DFT results

formula & space group & case & theory & remark & result & observed \\
\hline
LaGa3Al4O12 & Cm & - & rMS-RPBEl & - & theoretical band gap 3.09 eV & - \\
tetragonal CaMgLaAg & P4mm & (110) surface, 10.6 Å film & r²SCAN+SOC & - & theoretical band gap 0.00 eV & - \\
trigonal Mo₂Cr & P3̄m1 & - & r2SCAN meta-GGA & - & formation energy 0.19 eV per atom & - \\
Ga4P3As & R3m & Cd substituting for Ga (site 6 of 8), 1 in 24 & PET-OMAD-S+D3(BJ) (machine-learned potential) & - & substitutional energy 1.38 eV & - \\
trigonal Mg₃Y₃AuCu₂ & P31m & neutral antisite gold on the copper sublattice (Au_Cu), 27-atom cell, from the pure elements & r²SCAN+D3(BJ) & - & ΔE_f -1.69 eV & - \\
rutile MgF2 & P42/mnm & O substituting for F, 6.25% O & evGW0@r²SCAN & - & theoretical maximum bandgap in the neighbourhood of the Fermi energy 7.903 eV; theoretical HOMO-LUMO gap 7.903 eV & undoped MgF2 (P42/mnm): band gap = 12.4 eV (reflectance) \\
Cd8S4SeTe3 & P1 & neutral S vacancy (site 1 of 4), 32-atom cell & B3LYP & - & theoretical maximum bandgap in the neighbourhood of the Fermi energy 1.606 eV; theoretical HOMO-LUMO gap 1.606 eV & - \\
tetragonal NdNi₂Sb₂ & P4/nmm & (100) surface, 4.4 Å film & DFT (PBEsol) & - & magnetic moment 0.66 μB/atom & - \\
tetragonal TlIO₄ & I4₁/a & neutral thallium vacancy (V_Tl), 24-atom cell, from the pure elements & DFT-LDA & doubtful: it includes the strain energy of another functional's geometry & ΔE_f 3.51 eV & - \\
tetragonal LaPdSb₂ & P4/nmm & (100) surface, 4.5 Å film & HSE06 hybrid DFT & doubtful: it includes the strain energy of another functional's geometry & specific surface energy 0.77 J/m² & - \\
rhombohedral BaIr & R3̄m & - & HSE06 hybrid DFT & - & density of states within about 0.2 eV of the Fermi energy 0.561 states/eV per atom; spin polarization near the Fermi level -27.53 %; largest on-site spin moment 0.566 Bohr magnetons & - \\
monoclinic Pb₃Zn₂S₅ & C2/m & - & HSEsol+SOC & - & theoretical band gap 1.10 eV & - \\